Computed values

Calculations on Ta3Ge4Si2 (space group C2) with r²SCAN yield a lattice constant a of 8.504 Å, a lattice constant b of 4.910 Å, a lattice constant c of 6.680 Å, a density of 10.59 g/cm³, a mean distance to the nearest neighbour of 2.605 Å and a β of the conventional cell of 90.16 °.

With PBEsol, we obtain for Heusler LuCu2In (space group Fm-3m) a lattice constant a of 6.445 Å, a density of 10.34 g/cm³, a mean distance to the nearest neighbour of 2.791 Å, a shortest distance from In to its first shell of neighbours of 2.791 Å and a longest distance from In to its first shell of neighbours of 2.791 Å. Measurements on it find a = 6.509 Å (MnCu2Al type).

With r²SCAN, we obtain for Pb3ZrTi2O9 (space group Cmmm) (at 2 GPa) a lattice constant a of 5.655 Å, a lattice constant b of 16.94 Å, a lattice constant c of 4.018 Å, a density of 8.217 g/cm³, a mean distance to the nearest neighbour of 2.086 Å and a shortest distance from O to its first shell of neighbours of 1.898 Å.

Calculations on CdZn3S2Se2 (space group P3m1) (+2.4% uniaxial strain along [1-100]) with PBE yield a lattice constant a of 4.076 Å, a lattice constant c of 13.24 Å, a density of 4.704 g/cm³, a mean distance to the nearest neighbour of 2.443 Å, a shortest distance from Se to its first shell of neighbours of 2.471 Å and a longest distance from Se to its first shell of neighbours of 2.604 Å.

Calculations on MgCdSn₂O₄ (space group Pm) (12 GPa) with PBE+D3(BJ) yield a lattice constant a of 4.907 Å, a lattice constant b of 3.277 Å, a lattice constant c of 6.966 Å, a density of 6.525 g/cm³, a mean distance to the nearest neighbour of 2.043 Å and a shortest distance from Cd to its first shell of neighbours of 2.156 Å.

With PBE, we obtain for Sn₄Ge₃ (space group C2/m) (2 GPa) (remark: doubtful) a lattice constant a of 13.33 Å, a lattice constant c of 6.683 Å, a shortest distance from Ge to its first shell of neighbours of 2.816 Å and a longest distance from Ge to its first shell of neighbours of 3.620 Å.

Calculations on ThNi₂Ge₂ (space group I4/mmm) (ε_biax = -0.75% in the (001) plane) with r²SCAN yield a lattice constant a of 4.132 Å, a lattice constant c of 9.740 Å, a density of 9.878 g/cm³, a mean distance to the nearest neighbour of 2.528 Å, a shortest distance from Th to its first shell of neighbours of 3.193 Å and a longest distance from Th to its first shell of neighbours of 3.579 Å. In experiments on unstrained ThNi2Ge2 (I4/mmm), a = 4.161, c = 9.677 Å (X-ray powder diffraction).

Calculations on Ti2CN (space group R-3m) (+1% biaxial strain in the (0001) plane) with PBEsol yield a lattice constant a of 3.032 Å, a lattice constant c of 14.65 Å, a density of 5.199 g/cm³, a mean distance to the nearest neighbour of 2.133 Å, a shortest distance from Ti to its first shell of neighbours of 2.131 Å and a longest distance from Ti to its first shell of neighbours of 2.138 Å.